DFT results

## cubic Fe3Ge (space group #225), +2.4% uniaxial strain parallel to [111]
DFT (r2SCAN) results
unit cell dimension a: 5.777 Å
ρ: 8.279 g/cm^3
mean distance to the closest neighbouring atom: 2.484 Å
minimum first-shell coordination distance d_min of Fe: 2.484 Å
largest Fe–ligand distance in the first coordination shell: 2.554 Å
mean strain normal to the load axis: -0.571 %
experiment: Fe3Ge (Fm-3m): a = 5.77 Å (nanostructure, HAADF-STEM)

## hexagonal close-packed magnesium, -1.2% uniaxial strain parallel to [11-20]
WC results
mean atomic volume: 22.4 Å^3/atom
experiment: unstrained Mg (P63/mmc): volume 23.79 Å³/atom (diffraction)

## AgCuSb2S4 (space group I-42m)
hybrid DFT (HSE06) results
calculated bandgap: 0.00 eV

## rhombohedral AgBr3 (space group #166)
DFT (LDA) results
remark: doubtful: it relaxed to a cell whose proportions differ from the given one's by over 8%
mean atomic volume: 28.4 Å^3/atom

## hexagonal NbRuSi (space group #187), using the NbRuGe cell parameters
PET-OMAD-S (machine-learned potential) results
minimum optical phonon frequency ω_min at the Γ point (imaginary modes negative): 82.78 cm-1

## trigonal Hf2NbSe2Te4 (space group #156), +1% uniaxial strain parallel to [11-20]
TM results
electronic DOS in a window of about ±0.2 eV centered on the Fermi energy: 0.405 states/eV per atom

## cubic TaIrCo4 (space group #216)
r²SCAN+rVV10 results
electronic DOS in a window of about ±0.2 eV centered on the Fermi energy: 0.940 states/eV per atom
spin polarisation near the Fermi level: -57.33 %
max. atomic spin moment m_s: 1.918 μ_B

## cubic Zr2MoAu (space group #225)
hybrid DFT (HSE06) results
minimum optical phonon frequency ω_min at the Γ point (imaginary modes negative): 127.0 cm-1

## orthorhombic MoPt2 (space group #71), -2% uniaxial strain parallel to [010]
HSEsol+SOC results
calculated bandgap: 0.00 eV

## cubic Pd3Rh (space group #221), using the Pd3Ag cell parameters
DFT (r2SCAN) results
calculated bandgap: 0.00 eV

## orthorhombic MoPt5 (space group #65)
hybrid DFT (HSE06) results
electronic DOS in a window of about ±0.2 eV centered on the Fermi energy: 0.720 states/eV per atom

## NbPt2S3Se3 (space group Cm)
DFT (LDA) results
remark: doubtful: it includes the strain energy of another functional's geometry
enthalpy of formation: -0.60 eV per atom

## trigonal Ge2ZnS2Te (space group #156)
DFT (PBEsol) results
enthalpy of formation: -0.26 eV per atom

## orthorhombic Li2TaNbO6 (space group #38), +0.5% (001) biaxial strain
DFT (PBEsol) results
mean atomic volume: 14.0 Å^3/atom

## AgZnInSe3 (space group P1)
r²SCAN+D4+SOC results
calculated bandgap: 0.38 eV

## trigonal Ta2ZrSi3C6 (space group #156)
r²SCAN+D3(BJ) results
calculated bandgap: 0.00 eV